First-principles data

Experimentally, Pb2MoO5 (C2/m) has a band gap of 4.25 eV (single crystal, optical absorption edge). We ran DFT-PBEsol on Pb2MoO5 (space group C2/m) and found that its calculated band gap Eg is 2.6 eV.
Measurements on unstrained SiC (6H) find a band gap of 3.0 eV (approximate value). We ran DFT-PBE on rock-salt SiC (space group Fm-3m) (+2.4% [111] uniaxial strain) and found that its calculated band gap Eg is 0.0 eV.